Simulation summary

Calculations on Co₂NiSi₆ (I4/mmm) (uniaxially strained by +2% along [100]) with DFT (PBE) yield an electronic density of states near the Fermi level (within about 0.2 eV) of 0.252 states/eV per atom, an energy relative to the unstrained structure of 3.474 meV atom⁻¹ and a uniaxial tensile stress (negative in compression) of 4.038 GPa.
With LAK, we obtain for CoPd (R3̄m) (uniaxially strained by +2% along [0001]) an electronic density of states near the Fermi level (within about 0.2 eV) of 0.993 states/eV per atom, a mean Fermi speed of 3.977 10⁵ m/s, a spin polarization near the Fermi level of -75.89 % and a maximum spin magnetic moment on a single atom of 2.137 μ_B. Measurements on unstrained Co0.5Pd0.5 (alloy, Fm-3m) find an ordered moment of 1.97 μB (for Co, magnetic diffuse neutron scattering).
With DFT (PBE), we obtain for WReS₄ (P6̄m2) (at 6 gigapascals) an electronic density of states near the Fermi level (within about 0.2 eV) of 0.496 states/eV per atom and a maximum spin magnetic moment on a single atom of 0.000 μ_B.
Calculations on SmAgGa₃ (I4̄m2) with DFT (r2SCAN) yield an electronic density of states near the Fermi level (within about 0.2 eV) of 0.866 states/eV per atom, a spin polarization near the Fermi level of 65.95 % and a maximum spin magnetic moment on a single atom of 5.364 μ_B.
With BLYP, we obtain for CuCdGa₄Bi₄ (C222) (at 4.5 gigapascals) an electronic density of states near the Fermi level (within about 0.2 eV) of 0.433 states/eV per atom.
Calculations on Sn₂CSi₂ (R3m) with DFT (PBEsol) yield an electronic density of states near the Fermi level (within about 0.2 eV) of 0.221 states/eV per atom.
Calculations on ordered HfSi₀.₇₅Ge₀.₂₅ (P2/m) with DFT (PBEsol) yield an electronic density of states near the Fermi level (within about 0.2 eV) of 0.441 states/eV per atom.
With DFT (r2SCAN), we obtain for ScTa₂V (Pmm2) an electronic density of states near the Fermi level (within about 0.2 eV) of 0.979 states/eV per atom and a mean Fermi speed of 3.219 10⁵ m/s.